Compound  Space group  System  Functional  Remark  Result  expt.
CsSnTeS$_2$  No. 1  -  DFT-LDA  doubtful: it includes the strain energy of another functional's geometry  ΔH$_f$ -0.65 eV atom⁻¹  -
Ba2Zn2SiPb  P-6m2  -  DFT-LDA  -  electronic DOS in a window of about ±0.2 eV centered on the Fermi energy 0.388 states/eV per atom  -
TeSe$_2$  No. 5  -  r2SCAN+D3(BJ)  without LO-TO splitting  ω$_{max}$(Γ) 198 cm-1  -
Y$_2$BiO$_2$  No. 139  biaxial ε$_∥$ = +2.4%, (100) plane  rev-vdW-DF2  -  cell volume per atom 20.9 Å³/atom  -
B$_3$N$_2$P  No. 119  under an applied pressure of 9 GPa  r2SCAN meta-GGA  -  unit cell dimension a 2.755 angstrom; c 11.75 angstrom; ρ$_{calc}$ 3.403 g/cc; mean nearest-neighbour distance 1.658 angstrom; minimum distance from P to its nearest neighbors 1.847 angstrom; longest P–neighbour distance in the first coordination sphere 1.847 angstrom  -
Ba2Sn3PbO6  P1  -  MACE-MPA-0 (machine-learned potential)  -  cell volume per atom 22.5 Å³/atom  -
SnGeSi  No. 156  biaxial ε$_∥$ = -1%, (0001) plane  r2SCAN meta-GGA  -  electronic DOS in a window of about ±0.2 eV centered on the Fermi energy 0.018 states/eV per atom; elastic strain energy 2.426 meV per atom; ⟨σ$_∥$⟩ (tension positive) -1.554 GPa  -
InGa$_2$Al$_3$Sb$_6$  No. 156  -  PET-OMat-S (machine-learned potential)  -  minimum optical phonon frequency ω$_{min}$ at the Γ point (imaginary modes negative) 25.96 cm-1; direction-averaged lattice contribution to the thermal conductivity at 300 K 11.91 W/m-K; in-plane (⊥ c) lattice thermal conductivity at 300 K 13.35 W/m-K; phonon thermal conductivity along the c-axis at 300 K 9.045 W/m-K; κ$_l$,avg (300 K, no isotope scattering) 12.05 W/m-K  -
Mg$_3$ZnS$_3$Se  No. 156  -  M06-SX  -  calculated band gap 3.51 eV  -
TiSi$_2$C$_3$  No. 119  +1.5% uniaxial deformation along [001]  r2SCAN0  -  calculated E$_g$ (direct) 2.589 eV  -
Ra2LaMoO6  Fm-3m  -0.5% biaxial strain in the (001) plane  SCAN+rVV10  -  cell volume per atom 16.1 Å³/atom  -
Sc$_2$AgAl  No. 63  -  r2SCAN+D3(BJ)-ATM  -  ΔH$_f$ -0.40 eV atom⁻¹  -
Pt$_2$Au  No. 227  -  DFT (PBEsol)  -  cell volume per atom 16.7 Å³/atom  -
ScSiSe$_3$  No. 148  -  rVV10  -  ΔH$_f$ -1.02 eV atom⁻¹  -
CdHg$_3$Se$_3$Te  No. 160  -  PET-MAD-S 1.6 (machine-learned potential)  -  cell volume per atom 31.0 Å³/atom  -
LaFClI  No. 160  biaxial ε$_∥$ = -1.5%, (0001) plane  rVV10  -  minimum optical phonon frequency ω$_{min}$ at the Γ point (imaginary modes negative) 77.90 cm-1  -
MgRuGa  No. 63  -  r2SCAN-L  -  ΔH$_f$ -0.24 eV atom⁻¹  -
KH$_2$I  No. 59  -  DFT-LDA  -  electron band mass 0.46 m_e  -
Ta2WC2Si  I4mm  -  DFT (PBEsol)  -  electronic DOS in a window of about ±0.2 eV centered on the Fermi energy 0.426 states/eV per atom; isotropic shear modulus μ (Hill approximation) 127.8 GPa; aggregate Young's modulus Y (VRH) 325.1 GPa; second-order elastic constant C$_{11}$ 438.7 GPa; second-order elastic constant C$_{12}$ 217.0 GPa; second-order elastic constant C$_{13}$ 115.2 GPa  -
MgCd$_2$ZnTe$_4$  No. 160  -  rVV10+U  -  electron band mass 0.08 m_e  -
KSc$_2$BiO$_6$  No. 146  under an applied pressure of 8 GPa  evGW0@r2SCAN  -  calculated band gap 3.38 eV  -
Rb2HgSe  Fm-3m  -  HSE06 hybrid DFT  -  ρ$_{calc}$ 5.134 g/cc; mean nearest-neighbour distance 3.617 angstrom; unit cell dimension a 8.353 angstrom; average nearest-neighbor distance at the 8-coordinate Rb site 3.617 angstrom  -
ordered Co$_5$Si$_{0.5}$Ge$_{0.5}$  No. 12  -  PBEsol+SOC  doubtful: it includes the strain energy of another functional's geometry  ΔE$_{mix}$ vs. Cmmm Co$_5$Ge and Cmmm Co$_5$Si 3.317 meV per atom  -
MgCdZnS$_3$  No. 1  -  r2SCAN meta-GGA  -  ΔH$_f$ -1.15 eV atom⁻¹  -
V2RhC  R-3m  -  DFT (PBEsol)  -  mean ρ$_0$ × λ over crystal directions 7.251 10⁻¹⁶ Ω m²; bulk resistivity × MFP, basal plane 5.576 10⁻¹⁶ Ω m²; ρλ figure of merit for c-axis transport 18.17 10⁻¹⁶ Ω m²; VRH Poisson's ratio 0.298; longitudinal wave speed c$_L$ in a polycrystal 7.258 km s⁻¹; transverse wave speed c$_T$ in a polycrystalline solid 3.892 km s⁻¹  -
ZrPt$_3$B  No. 221  -  optB88-vdW  -  cell volume per atom 15.8 Å³/atom  -
SnSi3  Pmma  -  r2SCAN meta-GGA  -  electronic DOS in a window of about ±0.2 eV centered on the Fermi energy 0.087 states/eV per atom  -
Cu$_2$InScO$_4$  No. 10  -  r2SCAN meta-GGA  -  Debye temperature from elastic wave velocities 385.4 K  -
ZnHgS2  I-42d  -  CAM-B3LYP  -  cell volume per atom 22.9 Å³/atom  -
niobium dioxide  No. 160  -  HSE06+D3(BJ)  -  cell volume per atom 11.8 Å³/atom  NbO2 (I41/a): volume = 11.68 Å³/atom (diffraction)
Ta$_2$ZrN$_3$  No. 194  -  PET-MAD-S 1.6 (machine-learned potential)  -  cell volume per atom 11.3 Å³/atom  -
CuAu-ordered Ga$_{0.5}$Al$_{0.5}$As  No. 115  under an applied pressure of 4 GPa  PET-MAD-S 1.6 (machine-learned potential)  -  direction-averaged lattice contribution to the thermal conductivity at 300 K 44.01 W/m-K; in-plane (⊥ c) lattice thermal conductivity at 300 K 44.74 W/m-K; phonon thermal conductivity along the c-axis at 300 K 42.57 W/m-K; κ$_l$,avg (300 K, no isotope scattering) 44.72 W/m-K  Ga0.5Al0.5As (alloy, F-43m) at ambient pressure: thermal conductivity = 11 W/(m K) (alloy)